Simulation summary

rosiaite-type SrSb2O6 / G0W0 with the Bethe-Salpeter equation (from r²SCAN) / energy of the lowest direct exciton by G0W0 and the Bethe-Salpeter equation 5.46 eV / computed binding energy of the exciton that the optical gap counts 0.58 eV
Pd2MnAl (I4/mmm), neutral Al vacancy / PBEsol / change of the net moment by a vacancy 0.00 μB
Ac2O3 (P-3m1) / r2SCAN / electronic permittivity by r2SCAN 4.19
RuHf16Zn15O48 (P1) / r2SCAN / energy of formation -2.83 eV per atom
Cu2ZnSnS4 (Pmn21) / r²SCANh / volume 19.8 Å³ per atom [observed: Cu2ZnSnS4 (I-4): volume = 20.02 Å³/atom (293 K, diffraction)]
Rh3YC(100) surface (Pm-3m) / r2SCAN (remark: on the YRh side of (100), next to Rh) / energy of H2's fragments side by side in r2SCAN -1.86 eV
InCo2Y6 (Immm) / r²SCAN+rVV10 / net moment 0.04 μB per atom
InBa (Pm-3m) / r2SCAN / energy of formation -0.53 eV per atom
BeCoTa4(310) surface (I422), NSP calculation / r2SCAN / work function 4.22 eV
RuFeEr(110) surface (Imma) / r²SCAN+rVV10 / work function 3.60 eV
In2Sc (Cmmm) / r²SCAN+rVV10 / density 6.83 g/cm³ / energy above competing phases -18 meV/atom / cohesive energy 3.66 eV/atom / states at Fermi level 0.45 per eV per atom
Ni2InGe (P21/m), (012) surface, no spin / r2SCAN / surface energy 1.01 J/m²
Sc2CaO4 (Fd-3m) / HSE06 / volume 13.3 Å³ per atom [observed: Sc2CaO4 (Pnma): volume = 12.20 Å³/atom (diffraction)]
monoclinic InGaO3 (C2/m), neutral O vacancy, O-rich / r²SCAN+rVV10 / defect formation energy 4.38 eV
SrCu2Si2 (I4/mmm) / r2SCAN / density 5.22 g/cm³ / energy above competing phases 16 meV/atom / cohesive energy 4.16 eV/atom / states at Fermi level 0.31 per eV per atom
Li2HgSiSe4 (Pmn21) / HSE06 / computed least direct gap 2.45 eV
alpha-CrSr2O4 (I4/mmm) / r2SCAN / shear modulus 84 GPa / Young's modulus 212 GPa
PF5 (P63/mmc) / r²SCAN+rVV10 / depth of the self-trapped hole's level 5.67 eV / hole self-trapping energy 1.921 eV
Ga2TlSc5 (I4/mcm) / r2SCAN (remark: the magnetic order is undecided) / largest atomic moment 0.16 μB / magnetisation 0.09 T / size of the spin polarisation at Fermi level 14 %
Bi4Ti3Ca(0001) surface (P-3m1), slab: large / learned potential, on a structure that it relaxed and DFT didn't / adsorption energy of CO by a learned potential, on a structure that it relaxed and DFT didn't -0.143 eV
SnAu2Lu2 (P4/mbm) / r2SCAN / volume 22.2 Å³ per atom
Mn3Pd9In3Al (Pm-3m) / r2SCAN / shear modulus 31 GPa / Young's modulus 87 GPa
Sc2Sr3O6 (I4/mmm) / r2SCAN / bulk modulus 113 GPa
ZrMg2O4 (Imma) / r2SCAN / volume 11.8 Å³ per atom